* monoclinic Rb$_{2}$CAs$_{2}$ [C2/m, monoclinic]: rSCAN theoretical bandgap 1.60 eV
* V5Sn [Cmmm]: DFT (PBEsol) softest optical mode frequency at q = 0 (negative if unstable) 126.2 cm-1, total EPC strength λ 0.654, conduction-electron mean free path at room temperature 2.259 nm
* cubic BaSrCrTaO$_{6}$ [F$\bar{4}$3m, cubic], at 2 GPa: DFT (r2SCAN) (remark: not the ground state) maximum local spin moment 2.511 Bohr magnetons
* orthorhombic Mg$_{2}$PtO$_{4}$ [Pbam, orthorhombic]: MACE-MPA-0 (machine-learned potential) K$_{0}$ 135 GPa
* tetragonal NaCuHgSnS$_{4}$ [I$\bar{4}$, tetragonal], on the lattice of AgCuHgSnS4: PBE0 theoretical bandgap 2.05 eV
* orthorhombic MoP$_{2}$ (molybdenum diphosphide) [Cmc2$_{1}$, orthorhombic]: DFT (r2SCAN) cell volume per atom 14.8 Å3/atom
* Ba2Co3IrCu2 [Pm]: SevenNet-l3i5 (machine-learned potential) cell volume per atom 20.5 Å3/atom
* triclinic ZnPSe$_{2}$S [P$\bar{1}$, triclinic]: MACE-MPA-0+D3(BJ) (machine-learned potential) G$_{VRH}$ 20.43 GPa, E$_{Hill}$ 52.35 GPa, ω$_{max}$(Γ) of the simulation cell 528.9 cm-1, ν (Hill average) 0.281
* rock-salt yttrium mononitride, -3% uniaxial strain along [001]: DFT (r2SCAN) cell volume per atom 14.4 Å3/atom; vs measured: unstrained YN (Fm-3m): volume 14.65 Å³/atom (diffraction)
* cubic CaYIr$_{4}$ [F$\bar{4}$3m, cubic], +3% biaxial strain in the (001) plane: hybrid DFT (HSE06) theoretical bandgap 0.00 eV
* tetragonal Ti$_{2}$Rh [I4/mmm, tetragonal]: DFT (PBEsol) (remark: without LO-TO splitting) highest phonon wavenumber at q = 0 (without LO–TO splitting) 348 cm-1
* Ag2InGaO4 [Pnnm]: DFT (PBEsol) (remark: doubtful) mean phonon thermal conductivity κ$_{ph}$ at a temperature of 300 K 11.46 W m⁻¹ K⁻¹, Tr(κ$_{L}$)/3 at room temperature with zero isotopic mass variance 11.52 W m⁻¹ K⁻¹
* tetragonal Ag$_{2}$Pd$_{3}$Zn [P4/mmm, tetragonal]: hybrid DFT (HSE06) enthalpy of formation -0.37 eV atom⁻¹
* cubic CsRbSiH$_{6}$ [F$\bar{4}$3m, cubic]: hybrid DFT (HSE06) (remark: doubtful: it includes the strain energy of another functional's geometry) ΔH$_{mix}$ relative to Cs$_{2}$SiH$_{6}$ (Fm$\bar{3}$m) and Rb$_{2}$SiH$_{6}$ (Fm$\bar{3}$m) 4.098 meV/atom
* Cd2HgZnS4 [R3m], +3% uniaxial strain along [1-100], other dimensions held: GW (G₀W₀@r2SCAN) theoretical lowest direct bandgap 1.385 eV
* rhombohedral LaHBrI [R3m, rhombohedral], at 1 GPa: HSE06+D3 theoretical bandgap 4.35 eV